## rhombohedral InAlO3 (indium aluminum oxide) [R3c]
SevenNet-0 (machine-learned potential) results
cell volume per atom: 10.6 Å^3/atom

## monoclinic WMoS4 (tungsten molybdenum sulfide) [Cm], 2D form, 2 layers
PBE+D3(BJ) results
mean nearest-neighbour distance: 2.403 Å
distance between the outermost atomic planes: 9.187 Å
average spacing between neighboring layers: 6.046 Å

## Bi2InSbS2Te4 [Pm], sheet, 1 layer
HSE06@PBE results
theoretical band gap: 1.24 eV

## cubic BaZrO3 [Pm-3m], Ca_Ba, 1 in 8
RPBE results
remark: doubtful: it includes the strain energy of another functional's geometry
substitution energy E_sub: 0.78 eV

## rhombohedral Pd4 S7 Se1 [R3]
DFT (r2SCAN) results
cell volume per atom: 17.7 Å^3/atom

## monoclinic Hf2VS6 (hafnium vanadium sulfide) [C2/m], 2D form, 1 layer
PBE+D3(BJ) results
net spin moment: 0.11 Bohr magnetons per atom

## orthorhombic Al1 As1 In3 P2 Sb1 [Ima2]
PET-MAD-S 1.6 (machine-learned potential) results
G_Hill: 27.46 GPa
aggregate Young's modulus Y (VRH): 71.23 GPa
highest Γ-point phonon frequency of the simulation cell: 389.3 cm-1
mixing enthalpy with respect to Amm2 In3AlP3Sb and Amm2 In3AlAs3Sb: 0.895 meV/atom
ν (Hill average): 0.297
empirically predicted hardness H_V: 4.146 GPa

## orthorhombic Ru-Ir compound Ru3Ir5 [Amm2], neutral v_Ru (site 2 of 3), 32-atom cell, Ir-rich
MACE-MPA-0 (machine-learned potential) results
ΔE_f: 1.93 eV

## monoclinic C1 O6 Si2 [C2], Sb_Si, 25% Sb
PBE+D4 results
net spin magnetisation per cell: 1 Bohr magnetons
largest on-site spin moment: 0.493 Bohr magnetons

## AlInGa2SbAs3 [Pm]
DFT-PBEsol results
remark: doubtful: the gap is so narrow that the bands may be inverted
CBM effective mass: 0.03 m_e

## hexagonal CaAgP (calcium silver phosphide) [P-62m]
DFT (LDA) results
cell volume per atom: 18.6 Å^3/atom
lab value: volume 19.93 Å³/atom (diffraction)

## rhombohedral FeCl2 (iron chloride) [R-3m], 2D form, 3 layers
rev-vdW-DF2 results
cleavage energy: 0.24 J/m2

## rhombohedral Ge1 Mg2 O6 Ti1 [R3], neutral v_Mg (site 2 of 2), 40-atom cell
DFT (r2SCAN) results
net spin magnetisation per cell: 2 Bohr magnetons
largest on-site spin moment: 0.352 Bohr magnetons

## NbWMo2Se8 [P-6m2]
r2SCAN+D3(BJ) results
cell length a: 3.340 Å
unit-cell edge length c: 25.90 Å

## rhombohedral Br3 Cs1 I3 Rb1 S1 [R3m]
PW91 results
orientationally averaged effective hole mass (harmonic average): 0.879 m_e

## tetragonal C1 N1 Nb1 Ti1 [P4/mmm], (110) surface, 8.7 Å film
DFT-PBEsol results
electronic DOS in a window of about ±0.2 eV centered on the Fermi energy: 0.401 states/eV per atom

## monoclinic C1 N3 Zr4 [C2/m], (010) surface, 8.0 Å film
DFT-PBEsol results
mean nearest-neighbour distance: 2.172 Å
separation of the film's two opposite outermost atomic planes: 6.272 Å
shortest interatomic contact: 2.067 Å

## cubic AlGa3N4 (aluminum gallium nitride) [Pm-3m]
MACE-MPA-0 (machine-learned potential) results
ΔE_f: -0.31 eV/atom

## WTe2, sheet
DFT (r2SCAN) results
ionisation energy: 4.85 eV

## orthorhombic PtSi [Pnma]
DFT-PBEsol results
electronic DOS in a window of about ±0.4 eV centered on the Fermi energy: 0.245 states/eV per atom

## cubic KNa3H4 (potassium sodium hydride) [Pm-3m]
DFT-PBE results
G_Hill: 15.65 GPa
aggregate Young's modulus Y (VRH): 37.24 GPa
mixing enthalpy with respect to Fm-3m NaH and Fm-3m KH: 48.39 meV/atom
ν (Hill average): 0.190
polycrystalline longitudinal elastic wave velocity v_l: 5.388 km s⁻¹
polycrystalline transverse sound velocity: 3.333 km s⁻¹

## monoclinic HfZrTi2Se8 (hafnium zirconium titanium selenide) [P2/m], 2D form, 2 layers
DFT (LDA) results
E_vac − E_F: 5.62 eV

## S1 Se1 Sn1, F_S in a sheet, 14.3% F
PBE+D3(BJ) results
remark: doubtful
E_vac − E_F: 5.26 eV

## rhombohedral BaTiO3
DFT (LDA) results
theoretical band gap: 2.52 eV
lab value: BaTiO3 (perovskite, P4mm): band gap 3.3 eV (approximate)

## GaBSb2 [R3m], Si substituting for Sb (next to 3 B and 1 Ga), 1 in 14
DFT (r2SCAN) results
remark: doubtful: it includes the strain energy of another functional's geometry
substitution energy E_sub: 0.16 eV

## alpha-NaH2N [Fddd], neutral Na_i, 32-atom cell
DFT (r2SCAN) results
theoretical largest eigenvalue gap in the neighborhood of the Fermi level: 2.212 eV
theoretical E_LUMO − E_HOMO: 0.000 eV

## Nb4C2PS [P-6m2], neutral S vacancy, under +2.4% of biaxial strain in the (0001) plane, 32-atom cell
DFT-PBE results
average nearest-neighbor outward relaxation at the defect site: 0.016 Å
maximum atomic displacement in the host lattice: 0.060 Å

## orthorhombic ZrO2 (zirconium oxide) [Pca21], neutral v_Zr, 24-atom cell
DFT-PBE results
remark: doubtful: the moment doesn't fit the electron count, so bands are partly filled on this k-mesh
net spin magnetisation per cell: 2.547 Bohr magnetons
largest on-site spin moment: 0.433 Bohr magnetons

## orthorhombic GaAl2Sb3 (gallium aluminum antimonide) [Imm2], (100) surface, 8.7 Å film
DFT-PBEsol results
mean nearest-neighbour distance: 2.652 Å
separation of the film's two opposite outermost atomic planes: 7.149 Å
shortest interatomic contact: 2.630 Å

## rhombohedral AlGaO3 (aluminum gallium oxide) [R3c], neutral v_Al, 40-atom cell
DFT (r2SCAN) results
net spin magnetisation per cell: 3 Bohr magnetons
largest on-site spin moment: 0.530 Bohr magnetons

## In3GaN3As [P3m1]
r2SCAN+rVV10 results
theoretical band gap: 0.00 eV

## monoclinic InAlP2 (indium aluminum phosphide) [Cm], (010) surface, 8.0 Å film
DFT-PBEsol results
surface energy σ: 0.73 J/m2